## magnesium boron nitride (Mg₃BN₃) [P6₃/mmc, hexagonal], uniaxially strained by +3% along [11̄00]
HSE06 hybrid DFT results
calculated minimum direct band gap: 2.279 eV

## SiGeO4 [I-4m2]
DD-r²SCANH results
calculated minimum direct band gap: 8.119 eV

## ordered Sn₀.₁Si₀.₃Ge₀.₆ [Cm, monoclinic], +3.38% shear deformation between [010] and [100]
CAM-B3LYP results
calculated minimum direct band gap: 3.419 eV
strain energy: 4.035 meV per atom
shearing stress: 1.666 GPa

## HgPtCl₆ [C2/m, monoclinic], uniaxially strained by +3% along [001], zero transverse strain
HSE06+D3 results
calculated minimum direct band gap: 2.568 eV
strain energy: 2.312 meV per atom
uniaxial tensile stress (negative in compression): 1.034 GPa

## AsFCl₂ [Cm, monoclinic], at a pressure of 1.5 GPa
DFT-LDA results
calculated minimum direct band gap: 3.100 eV

## MgB₂GeO₆ [R3̄, rhombohedral], +4.5% (112̄0) biaxial strain, out-of-plane dimension fixed
HISS+SOC results
calculated minimum direct band gap: 7.057 eV

## CaTlSbBr2F4 [C2]
HSE06 hybrid DFT results
calculated minimum direct band gap: 3.970 eV

## KLiO [Cmce, orthorhombic]
DFT-LDA results
calculated minimum direct band gap: 2.894 eV

## AgBiF₄ [I4₁/amd, tetragonal]
DFT (PBEsol) results
calculated minimum direct band gap: 2.943 eV

## Ca₂SCl₂ [P3̄m1, trigonal]
PBE0 results
calculated minimum direct band gap: 6.157 eV

## Ga₂AlB₂Sb₅ [Cm, monoclinic]
B3LYP results
calculated minimum direct band gap: 1.209 eV

## ordered Ca₂ZnSb₀.₅As₀.₅Bi [Cm, monoclinic]
r2SCAN meta-GGA results
calculated minimum direct band gap: 0.602 eV

## GeBi₂Te₄ [R3̄m, rhombohedral]
DD-r²SCANH results
calculated minimum direct band gap: 0.988 eV
measured: band gap = 0.18 eV

## Sc₄La₃BiO₁₂ [P1, triclinic], biaxially strained by -1% in the (001) plane
HSE06 hybrid DFT results
calculated minimum direct band gap: 4.672 eV

## Ba₂TlIO₆ [R3̄, rhombohedral]
r2SCAN meta-GGA results
calculated minimum direct band gap: 3.087 eV

## PbGeO₄ [I4̄m2, tetragonal], constrained to the SnGeO₄ lattice
DFT (PBEsol) results
calculated minimum direct band gap: 1.125 eV

## Cs₂MgI₂Cl₂ [I4/mmm, tetragonal], uniaxially strained by -0.75% along [100]
SCAN+rVV10 results
calculated minimum direct band gap: 4.042 eV

## RbIrTe₂ [P3̄m1, trigonal]
r²SCANh results
calculated minimum direct band gap: 1.919 eV

## wurtzite aluminum phosphide, +2% (0001) biaxial strain, out-of-plane dimension fixed
DSH results
calculated minimum direct band gap: 3.004 eV
measured: unstrained AlP (F-43m): smallest direct gap = 3.6 eV (298 K)

## RbKPtH2 [R3m]
HSE06 hybrid DFT results
calculated minimum direct band gap: 3.170 eV

## Tl₂HSCl [P4mm, tetragonal]
DFT-LDA results
calculated minimum direct band gap: 0.889 eV

## barium aluminum tantalate (Ba₂AlTaO₆) [Fm3̄m, cubic]
evGW0@PBEsol results
calculated minimum direct band gap: 5.550 eV

## HfSSe [P3m1, trigonal], -4.5% (0001) biaxial strain, out-of-plane dimension fixed
HSE12s results
calculated minimum direct band gap: 1.875 eV

## Na2TlInF6 [R3], +3% shear strain between [0001] and [11-20]
HSE06 hybrid DFT results
calculated minimum direct band gap: 5.523 eV

## RbCdAs [P4/nmm, tetragonal]
DFT (PBEsol) results
remark: doubtful: the gap is so narrow that the bands may be crossed or inverted
calculated minimum direct band gap: 0.158 eV

## ordered In₀.₂Al₀.₈N [Imm2, orthorhombic], biaxially strained by -3% in the (001) plane
M05-2X results
calculated minimum direct band gap: 6.684 eV
measured: In0.2Al0.8N (alloy, P63mc): band gap = 4.44 eV (film, in the basal plane, 300 K, spectroscopic ellipsometry)

## HgInAlTe4 [I-4]
WC results
calculated minimum direct band gap: 0.732 eV

## MgCd₂WO₆ [R3, rhombohedral], constrained to the MgZn₂WO₆ lattice
M06-SX results
calculated minimum direct band gap: 5.082 eV

## rock-salt zinc oxide [Fm3̄m, cubic], +1.8% shear deformation between [110] and [001]
DFT-LDA results
calculated minimum direct band gap: 2.651 eV
measured: unstrained ZnO (P63mc): band gap = 3.2 eV (bulk)

## tritin tetroxide (Sn₃O₄) [P2₁/c, monoclinic]
HSE12s results
calculated minimum direct band gap: 2.688 eV

## HfAuGa [F4̄3m, cubic], biaxially strained by +2% in the (001) plane
PBEsol0 results
calculated minimum direct band gap: 1.771 eV

## InGaSSe₂ [Cc, monoclinic]
DSH results
calculated minimum direct band gap: 3.160 eV